According to r2SCAN+SOC, tetragonal CaPtTe (#109) has a heat of formation of -1.1 eV per atom.
According to DFT-HSE06, Hf2GaP (Cmcm) has a heat of formation of -1.0 eV per atom.
According to DFT-r2SCAN, SrCaF4 (P4/mmm) (1 + 1 superlattice) has a D_calc of 3.813 g/cm³, a nearest-neighbor distance averaged over all atoms of 2.407 Å, a lattice parameter a of 3.964 Å, a c-axis length of 5.646 Å, a mean Ca–neighbor distance (8 nearest neighbors) of 2.393 Å and a mean Sr–neighbor distance (8 nearest neighbors) of 2.474 Å.
At the Stillinger-Weber (force field) level, Cd2Hg2ZnS5 (R3m) (-1.5% biaxial strain in the (0001) plane) shows a lowest zone-center optical phonon frequency (negative if imaginary) of 38.97 cm-1.
According to PET-OMAD-S (machine-learned potential), In3Al2NP4 (R3m) has a lowest zone-center optical phonon frequency (negative if imaginary) of 36.59 cm-1.
According to optPBE-vdW, BaPtF6 (R-3m) (remark: without LO-TO splitting) has a highest optical phonon frequency at Γ of 570 cm-1.
According to HSE06+D3, LiScBr4 (P2/m) has a lowest zone-center optical phonon frequency (negative if imaginary) of 63.98 cm-1.
According to vdW-DF3-opt2, WZrGe2 (P-6m2) (on the lattice of WTiGe2) has a theoretical band-gap energy of 0.0 eV.
At the Stillinger-Weber (force field) level, CdHgZn2S4 (I-4) shows a compression modulus of 74 GPa.
According to DFT-PBEsol, tetragonal LuRuZn2 (#139) has a product of resistivity and electron mean free path, averaged over directions of 12.91 10⁻¹⁶ Ω m², a basal-plane ρλ of 12.60 10⁻¹⁶ Ω m², a (ρλ)_c of 13.59 10⁻¹⁶ Ω m², a ν_VRH of 0.349, an isotropic aggregate V_P of 4.187 km/s and a polycrystalline transverse sound velocity of 2.015 km/s.
At the DFT-PBEsol level, tetragonal Au4HfMn (#123) (remark: without LO-TO splitting) shows a highest optical phonon frequency at Γ of 185 cm-1.
According to vdW-DF3-opt2, rhombohedral Mg2S3Se2Zn3 (#160) has a theoretical minimum direct band gap of 1.596 eV.
At the DFT-PBEsol level, tetragonal Cu2VZn (#123) shows a mean atomic volume of 12 Å^3/atom.
At the vdW-DF3-opt2 level, tetragonal CaS3Sn2 (#139) (+0.5% uniaxial strain along [100]) shows a strain energy E_s of 0.116 meV atom⁻¹ and a uniaxial normal stress (compression negative) of 0.372 GPa.
According to DFT-HSE06, rhombohedral AuIrSe2 (#166) has a theoretical band-gap energy of 1.6 eV.
At the LAK level, Hf2SiGe (Amm2) shows a mean atomic volume of 18 Å^3/atom.
At the DFT-r2SCAN level, tetragonal AlPt2SrZn (#119) shows a mean atomic volume of 20 Å^3/atom.
At the DFT-PBEsol level, BaSrSi (Pnma) shows a shear modulus (VRH average) of 16.65 GPa, a Young's modulus (Voigt–Reuss–Hill average) of 42.03 GPa, a ν_VRH of 0.263, an isotropic aggregate V_P of 3.568 km/s, a polycrystalline transverse sound velocity of 2.025 km/s and a Debye temperature from elastic constants of 205.9 K.
At the DFT-PBEsol level, monoclinic CuMoNbRu (#10) (on the lattice of TaNbRuCu) shows a theoretical band-gap energy of 0.0 eV.
At the DFT-PBEsol level, WO2 (Fm-3m) (-1% biaxial strain in the (001) plane) shows a mean atomic volume of 10 Å^3/atom. In the lab, unstrained WO2 (P21/c) shows a volume of 11.09 Å³/atom (diffraction).
At the MS2 level, cubic AuCa2Pd (#225) shows a DOS near E_F (about ±0.2 eV) of 0.447 states/eV per atom and a Fermi velocity averaged over the Fermi surface of 7.176 10⁵ m/s.
At the DFT-PBEsol level, rhombohedral Se6TeZn7 (#160) shows a heat of formation of -0.6 eV per atom.
According to DFT-r2SCAN, perovskite potassium zinc trifluoride has a κ_l,avg (300 K) of 3.317 W/(m K) and an isotopically pure lattice thermal conductivity κ_pure at 300 K, averaged over x, y and z of 3.328 W/(m K). As measured, it has a thermal conductivity of 5.5 W/(m K) (295 K).
At the DFT-HSE06 level, wurtzite SiGe (P63mc) (at 6 GPa) shows a theoretical minimum direct band gap of 1.346 eV.